DFT results

full-Heusler CrRu₂Al in Fm3̄m by DFT (PBEsol) (remark: not the ground state) → computed E_g 0.00 eV
KLaTe₂ in R3̄m, ε = +3% along [11̄00], all other strain components zero by MACE-MPA-0 (machine-learned potential) → strain energy 6.129 meV/atom, stress along the uniaxial loading direction (positive for tension) 1.599 GPa
ordered SrZr₀.₅Ti₀.₅O₃ in Amm2 by DFT (PBE) → volume per atom 13.8 Å^3/atom
Ni6TlAlN2 in P4/mmm, +2.25% biaxial strain in the (001) plane by MACE-MPA-0 (machine-learned potential) → strain energy 8.383 meV/atom, avg. in-plane stress (+ = tension) 5.104 GPa
FeVAs2 in P-3m1 by PET-OMat-S (machine-learned potential) → formation energy from the elements -0.25 eV per atom
Pd4GePb in P-6m2 by PBE+rVV10L → D(E) averaged from about 0.2 eV below to about 0.2 eV above E_F 0.511 states/eV per atom
WMoS2Se2 in P-6m2 by DFT (PBE) → electron effective mass 0.63 m_0
BN in P6̄m2 by DFT (PBE) → volume per atom 6.0 Å^3/atom [measured: BN (F-43m): volume = 5.91 Å³/atom (diffraction)]
PtNi7Ge7Si in Cm by DFT (PBE) → D(E) averaged from about 0.4 eV below to about 0.4 eV above E_F 0.306 states/eV per atom
Ta₂Mo₂CN₃ in C2/m by DFT (PBE) → D(E) averaged from about 0.2 eV below to about 0.2 eV above E_F 0.221 states/eV per atom
Si₂Bi₂O in I4/mmm, P = 3 GPa by PBE+D3(BJ) → D(E) averaged from about 0.2 eV below to about 0.2 eV above E_F 0.363 states/eV per atom
Pb₃Zn₂SeTe₄ in C2/m by r2SCAN meta-GGA → lattice constant a 16.84 Å, b-axis lattice constant 4.445 Å, c-axis lattice parameter 11.15 Å, mass per unit volume 6.898 g cm⁻³, mean nearest-neighbor separation 2.732 Å, lattice angle β of the conventional cell 129.3 deg
VTe2, sheet by r2SCAN meta-GGA → largest atomic spin magnetic moment 1.633 μB
CaCdZn in Ima2 by DFT (PBE) → d_max from Cd to its first coordination shell 3.521 Å
BiSbO₄ in Cmmm, (001)-plane biaxial strain: -1.6% by DFT (PBEsol) (remark: without LO-TO splitting) → top zone-centre optical mode 714 cm^-1 [measured: unstrained BiSbO4 (C2/c): highest zone-centre phonon = 783 cm⁻¹ (powder, Raman)]
MgZn₂O₃ in P3m1, (0001) biaxial strain, ε_∥ = +2.4%, ε_⊥ = 0 by DFT (PBEsol) → mean nearest-neighbor separation 2.007 Å, distance from oxygen to the closest atom in its first coordination shell 1.997 Å, d_max from O to its first coordination shell 2.016 Å